DFT results

[r2SCAN+rVV10] monoclinic Hf1 Pt2 Se8 Sn1 (P2/m): lattice constant a = 6.391 Å, lattice constant b = 3.763 Å, lattice constant c = 11.89 Å, density = 7.664 g/cm³, mean distance to the nearest neighbour = 2.560 Å, β of the conventional cell = 90.05 °
[DFT-r2SCAN] orthorhombic Fe3 Ni1 O6 (Cmmm), -4.5% [001] uniaxial strain: lattice constant a = 7.343 Å, lattice constant b = 9.741 Å, lattice constant c = 2.809 Å, density = 5.325 g/cm³, mean distance to the nearest neighbour = 1.849 Å, shortest distance from Fe to its first shell of neighbours = 1.784 Å
[DFT-HSE06] Ruddlesden–Popper Li2SrNb2O7 (I4/mmm): lattice constant a = 3.937 Å, lattice constant c = 18.16 Å, density = 4.713 g/cm³, mean distance to the nearest neighbour = 2.023 Å, shortest distance from Li to its first shell of neighbours = 2.056 Å, longest distance from Li to its first shell of neighbours = 2.056 Å [experiment: a = 3.958, c = 18.011 Å (diffraction)]
[DFT-r2SCAN] beta-Mg2P2O7 (C2/m): lattice constant a = 6.437 Å, lattice constant b = 8.264 Å, lattice constant c = 4.499 Å, density = 3.178 g/cm³, mean distance to the nearest neighbour = 1.619 Å, β of the conventional cell = 103.6 ° [experiment: Mg2P2O7 (monoclinic, P21/c): density 3.058 g/cm³]
[DFT-r2SCAN] rhombohedral Ge5 Ni1 Pt4 Ti5 (R3m), at 6 gigapascals: lattice constant a = 4.118 Å, lattice constant c = 50.49 Å, density = 9.687 g/cm³, mean distance to the nearest neighbour = 2.495 Å, shortest distance from Ni to its first shell of neighbours = 2.377 Å, longest distance from Ni to its first shell of neighbours = 2.489 Å
[DFT-r2SCAN] KH2PO3S (Cm): lattice constant a = 6.493 Å, lattice constant b = 6.291 Å, lattice constant c = 5.894 Å, density = 2.224 g/cm³, mean distance to the nearest neighbour = 1.489 Å, β of the conventional cell = 109.3 ° [experiment: a = 6.549, b = 6.317, c = 5.894 Å (293 K, X-ray diffraction, on the paper's own axes)]
[DFT-r2SCAN] rhombohedral Cd2 Pb3 S3 Se2 (R-3m): lattice constant a = 4.138 Å, lattice constant c = 50.73 Å, density = 7.289 g/cm³, mean distance to the nearest neighbour = 2.875 Å
[DFT-PBEsol] monoclinic Cr1 Te4 V2 (C2/m): lattice constant a = 13.82 Å, lattice constant b = 3.622 Å, lattice constant c = 6.585 Å, density = 7.479 g/cm³, mean distance to the nearest neighbour = 2.641 Å, β of the conventional cell = 116.5 °
[DFT-PBEsol] trigonal C6 Cr1 Si4 W1 (P3m1), (0001) in-plane biaxial strain of +1.6%: lattice constant a = 3.140 Å, lattice constant c = 15.69 Å, density = 5.210 g/cm³, mean distance to the nearest neighbour = 1.919 Å, shortest distance from Si to its first shell of neighbours = 1.895 Å, longest distance from Si to its first shell of neighbours = 1.940 Å
[DFT-r2SCAN] orthorhombic Hf2 N3 W2 (Imm2): lattice constant a = 4.375 Å, lattice constant b = 4.403 Å, lattice constant c = 8.682 Å, density = 15.23 g/cm³, mean distance to the nearest neighbour = 2.172 Å, shortest distance from W to its first shell of neighbours = 2.141 Å
[DFT-r2SCAN] rhombohedral C3 Si2 (R3m), at 2 gigapascals: lattice constant a = 2.806 Å, lattice constant c = 40.99 Å, density = 3.286 g/cm³, mean distance to the nearest neighbour = 1.729 Å
[DFT-r2SCAN] tetragonal Ag1 Ti1 Zn6 (P4/mmm): lattice constant a = 4.083 Å, lattice constant c = 7.083 Å, density = 7.706 g/cm³, mean distance to the nearest neighbour = 2.700 Å
[DFT-r2SCAN] Cu2CdSnTe4 (I-42m), -1.2% biaxial strain in the (110) plane: lattice constant a = 6.248 Å, lattice constant c = 12.23 Å, density = 6.045 g/cm³, mean distance to the nearest neighbour = 2.630 Å, shortest distance from Te to its first shell of neighbours = 2.568 Å, longest distance from Te to its first shell of neighbours = 2.832 Å [experiment: unstrained Cu2CdSnTe4 (tetragonal, I-42m): a = 6.196 Å, density 6.1318 g/cm³ (calculated from lattice parameters, X-ray diffraction)]
[DFT-PBEsol] tetragonal Ag6 Al1 Mg1 (P4/mmm): lattice constant a = 5.701 Å, lattice constant c = 4.076 Å, density = 8.756 g/cm³, mean distance to the nearest neighbour = 2.834 Å
[HSE06+D3] hexagonal Ga1 S1 Se1 Tl1 (P6_3mc), +3.6% [11-20] uniaxial strain: lattice constant a = 3.828 Å, lattice constant c = 16.40 Å, density = 6.009 g/cm³, mean distance to the nearest neighbour = 2.509 Å, shortest distance from Ga to its first shell of neighbours = 2.381 Å, longest distance from Ga to its first shell of neighbours = 2.621 Å
[DFT-PBEsol] Ge3Si3N8 (R3), +0.75% biaxial strain in the (0001) plane: lattice constant a = 9.447 Å, lattice constant c = 5.737 Å, density = 4.653 g/cm³, mean distance to the nearest neighbour = 1.772 Å, shortest distance from N to its first shell of neighbours = 1.739 Å, longest distance from N to its first shell of neighbours = 1.864 Å
[DFT-r2SCAN] rock salt VN, at 12 gigapascals: lattice constant a = 4.061 Å, density = 6.444 g/cm³, mean distance to the nearest neighbour = 2.030 Å, shortest distance from N to its first shell of neighbours = 2.030 Å, longest distance from N to its first shell of neighbours = 2.030 Å, change in volume = -3.288 % [experiment: VN (B1 rock-salt, Fm-3m) at ambient pressure: density 6.04 g/cm³ (directly measured, not X-ray); VN (cF8, Fm-3m) at ambient pressure: a = 4.14 Å]
[DFT-PBEsol] WFeNi6 (P4/mmm), at 7.5 GPa: lattice constant a = 3.517 Å, lattice constant c = 6.982 Å, density = 11.38 g/cm³, mean distance to the nearest neighbour = 2.465 Å, shortest distance from Ni to its first shell of neighbours = 2.458 Å, longest distance from Ni to its first shell of neighbours = 2.498 Å
[DFT-HSE06] AgNi2IO6 (R3), -2% biaxial strain in the (0001) plane (remark: not the ground state): lattice constant a = 5.156 Å, lattice constant c = 14.80 Å, density = 6.554 g/cm³, mean distance to the nearest neighbour = 1.945 Å, shortest distance from Ni to its first shell of neighbours = 1.987 Å, longest distance from Ni to its first shell of neighbours = 2.228 Å
[DFT-PBEsol] MgAu5P (P4/mmm): lattice constant a = 4.158 Å, lattice constant c = 7.010 Å, density = 14.25 g/cm³, mean distance to the nearest neighbour = 2.663 Å
[DFT-r2SCAN] tetragonal Al1 La1 O1 (P4/nmm), (001) in-plane biaxial strain of +2%: lattice constant a = 4.073 Å, lattice constant c = 8.395 Å, density = 4.337 g/cm³, mean distance to the nearest neighbour = 2.579 Å, shortest distance from Al to its first shell of neighbours = 3.008 Å, longest distance from Al to its first shell of neighbours = 3.008 Å
[DFT-r2SCAN] orthorhombic Co4 Cu3 Ni5 (Pmm2), at 20 gigapascals: lattice constant a = 3.350 Å, lattice constant b = 3.469 Å, lattice constant c = 10.36 Å, density = 9.928 g/cm³, mean distance to the nearest neighbour = 2.396 Å, shortest distance from Co to its first shell of neighbours = 2.386 Å
[DFT-r2SCAN] Sn4GeSiC2 (Pm), at 2 GPa: lattice constant a = 6.408 Å, lattice constant b = 3.874 Å, lattice constant c = 7.010 Å, density = 5.721 g/cm³, mean distance to the nearest neighbour = 2.120 Å, shortest distance from Sn to its first shell of neighbours = 2.228 Å
[DFT-r2SCAN] hexagonal Cr1 N1 (P6_3/mmc): lattice constant a = 2.687 Å, lattice constant c = 10.27 Å, density = 6.827 g/cm³, mean distance to the nearest neighbour = 2.009 Å, shortest distance from Cr to another atom = 2.005 Å [experiment: Cr1 N1 (B1, Fm-3m): density 6.1 g/cm³ (X-ray density)]
[DFT-r2SCAN] monoclinic Al2 O7 W2 (C2/m), at 2.5 gigapascals: lattice constant a = 6.951 Å, lattice constant b = 7.060 Å, lattice constant c = 5.011 Å, density = 7.400 g/cm³, mean distance to the nearest neighbour = 1.787 Å, shortest distance from Al to its first shell of neighbours = 1.732 Å
[DFT-r2SCAN] rhombohedral Nb1 Rb3 Se1 Te3 (R3m): lattice constant a = 12.62 Å, lattice constant c = 7.334 Å, density = 3.992 g/cm³, mean distance to the nearest neighbour = 2.850 Å
[DFT-PBEsol] Fe4PtPd2Ni3 (P4mm): lattice constant a = 2.602 Å, lattice constant c = 18.02 Å, density = 10.99 g/cm³, mean distance to the nearest neighbour = 2.516 Å
[DFT-r2SCAN] trigonal Hf1 P2 Sb2 Zr3 (P3m1): lattice constant a = 3.836 Å, lattice constant c = 13.25 Å, density = 7.448 g/cm³, mean distance to the nearest neighbour = 2.684 Å, shortest distance from P to its first shell of neighbours = 2.580 Å, longest distance from P to its first shell of neighbours = 2.613 Å
[DFT-r2SCAN] orthorhombic Ga1 Mg1 Ni1 O4 (Imma), (100) in-plane biaxial strain of +1%: lattice constant a = 5.786 Å, lattice constant b = 5.964 Å, lattice constant c = 8.103 Å, density = 5.148 g/cm³, mean distance to the nearest neighbour = 1.901 Å, shortest distance from Mg to its first shell of neighbours = 2.033 Å
[DFT-HSE06] AgGaSe2O8 (C2/m), +2.4% uniaxial strain along [001]: lattice constant a = 8.302 Å, lattice constant b = 5.386 Å, lattice constant c = 7.777 Å, density = 4.431 g/cm³, mean distance to the nearest neighbour = 1.715 Å, shortest distance from Ga to its first shell of neighbours = 1.935 Å
[DFT-HSE06] Mg3WN4 (C2/m): lattice constant a = 8.917 Å, lattice constant b = 7.122 Å, lattice constant c = 6.076 Å, density = 5.384 g/cm³, mean distance to the nearest neighbour = 1.955 Å, β of the conventional cell = 89.96 °
[DFT-r2SCAN] rhombohedral Ca1 Ni4 O8 (R-3m): lattice constant a = 5.665 Å, lattice constant c = 16.73 Å, density = 4.318 g/cm³, mean distance to the nearest neighbour = 1.924 Å